## triclinic I1 K2 O7 V1 (space group P-1)
r²SCAN+U results
total magnetic moment per atom: 0.00 Bohr magnetons per atom

## Li4TiS4 (space group Cmcm)
r²SCAN+rVV10 results
total magnetic moment per atom: 0.00 Bohr magnetons per atom

## tetragonal O4 Sb1 Y3 (space group P4/mmm)
DFT (PBE) results
mass per unit volume: 5.01 g/cm^3
E_coh per atom: 6.32 eV atom⁻¹
DOS at the Fermi level: 0.31 per eV per atom

## BeSiN2 (space group P-4m2)
derived from r²SCAN and from AFQMC on cohesion (with the RPA's size correction) results
AFQMC cohesive energy density: 0.711 eV/Å³

## CdZnGeS4 (space group I-4)
hybrid DFT (HSE06) results
formation energy from the elements: -0.66 eV atom⁻¹

## trigonal Ba1 Ge1 O6 Te1 (space group P312)
DFT (r2SCAN) results
mass per unit volume: 5.44 g/cm^3
E_hull (compound itself excluded from the hull): -55 meV/atom
E_coh per atom: 4.76 eV atom⁻¹

## tetragonal Ca3 Mn2 O8 Sr1 (space group P4mm)
r²SCAN+U results
mass per unit volume: 4.46 g/cm^3
E_hull (compound itself excluded from the hull): 13 meV/atom

## monoclinic Cd3 In1 K1 O5 (space group P2/m)
DFT (r2SCAN) results
total magnetic moment per atom: 0.00 Bohr magnetons per atom

## CsClO4 (space group Pnma)
DFT (r2SCAN) results
cell volume per atom: 19.4 A^3/atom
expt.: CsClO4 (F-43m): volume 21.01 Å³/atom (diffraction)

## monoclinic Cd1 I4 V1 (space group Cm)
r²SCAN+rVV10 results
formation energy from the elements: -0.72 eV atom⁻¹

## antiperovskite Mn4N (space group Pm-3m), double counting: fixed, kelvin: 600
PBEsol+DMFT at 600 K with a fixed double counting, paramagnetic results
DMFT gap in the paramagnetic phase: 0.0 eV
largest persistent on-site moment along one axis in the paramagnetic DMFT solution: 3.8 μB
largest DMFT instantaneous on-site magnetic moment (z component): 3.94 μB

## monoclinic O5 Tc1 Y2 (space group C2/m)
DFT (r2SCAN) results
maximum on-site magnetic moment: 1.25 μB
magnetization: 0.00 T

## tetragonal Cs2 I1 (space group I41/amd)
DFT (PBE) results
total magnetic moment per atom: 0.00 Bohr magnetons per atom

## tetragonal Ca1 Si2 Zn2 (space group I4/mmm)
DFT (r2SCAN) results
formation energy from the elements: -0.34 eV atom⁻¹

## orthorhombic N1 Se2 U2 (space group Pmmn)
DFT (r2SCAN) results
mass per unit volume: 9.70 g/cm^3
E_hull (compound itself excluded from the hull): 40 meV/atom
E_coh per atom: 5.87 eV atom⁻¹
DOS at the Fermi level: 0.38 per eV per atom

## hexagonal B6 Os2 Th1 U1 (space group P-6m2)
DFT (PBE) results
mass per unit volume: 12.85 g/cm^3
E_hull (compound itself excluded from the hull): 50 meV/atom
E_coh per atom: 7.17 eV atom⁻¹
DOS at the Fermi level: 0.30 per eV per atom

## hexagonal I1 La5 Sn3 (space group P63/mcm)
DFT (PBE) results
cell volume per atom: 32.9 A^3/atom
expt.: volume 31.45 Å³/atom (diffraction)

## PbSO4 (space group Cmcm)
r²SCAN+rVV10 results
formation energy from the elements: -1.61 eV atom⁻¹
expt.: PbSO4 (anglesite, Pnma): formation enthalpy -920 kJ/mol (298 K)

## cubic Be1 Li1 Sb1 (space group F-43m)
DFT (r2SCAN) results
calculated VBM–CBM gap: 1.11 eV

## orthorhombic Hf2 Mn1 O6 Sr1 (space group Cmcm)
r²SCAN+U results
maximum on-site magnetic moment: 4.23 μB
magnetization: 0.00 T
energetic preference for ferromagnetism over the lowest-lying alternative ordering: -6.4 meV per magnetic atom

## rhombohedral Cr1 Ga1 Se3 (space group R3m)
r²SCAN+rVV10 fit to orders, Monte Carlo results
TC from Jij fitted to energies of spin configurations: 139 K

## LiMg2AlSe4 (space group Pmn21)
r²SCANh results
calculated minimum direct band gap: 4.16 eV
mass per unit volume: 3.34 g/cm^3
E_hull (compound itself excluded from the hull): 1 meV/atom

## Rb7V2F11 (space group I4/mmm)
r²SCAN+U results
total magnetic moment per atom: 0.00 Bohr magnetons per atom

## monoclinic In1 Na5 S4 (space group P21)
DFT (r2SCAN) results
formation energy from the elements: -1.20 eV atom⁻¹

## Cr2VTe4 (space group C2/m)
DFT (PBE) results
mass per unit volume: 6.65 g/cm^3
E_hull (compound itself excluded from the hull): 16 meV/atom
E_coh per atom: 3.55 eV atom⁻¹
DOS at the Fermi level: 0.38 per eV per atom

## orthorhombic Ir1 Nb1 (space group Pmma)
DFT (r2SCAN) results
total magnetic moment per atom: 0.00 Bohr magnetons per atom

## monoclinic Co1 La2 O6 V1 (space group P21/c)
r²SCAN+U results
maximum on-site magnetic moment: 2.58 μB
magnetization: 0.00 T
energetic preference for ferromagnetism over the lowest-lying alternative ordering: -1 meV per magnetic atom

## trigonal Ag1 As1 Sc2 Te2 (space group P-3m1)
DFT (r2SCAN) results
K0: 65 GPa

## orthorhombic Ag1 C6 Cs2 Sc1 (space group Amm2)
DFT (PBEsol) results
cell volume per atom: 23.7 A^3/atom

## monoclinic Cu1 F4 Mg1 (space group P21/c)
DFT (r2SCAN) results
remark: the magnetic order is undecided
maximum on-site magnetic moment: 0.78 μB
magnetization: 0.18 T
energetic preference for ferromagnetism over the lowest-lying alternative ordering: 0.0 meV per magnetic atom

## rhombohedral Ac1 Al1 F6 (space group R-3m)
r²SCAN0 results
calculated minimum direct band gap: 11.37 eV
mass per unit volume: 6.34 g/cm^3
E_hull (compound itself excluded from the hull): -2 meV/atom

## tetragonal Na3 Rb2 Se4 Tl1 (space group P42/nnm), no spin
r²SCAN+rVV10 results
formation energy from the elements: -1.09 eV atom⁻¹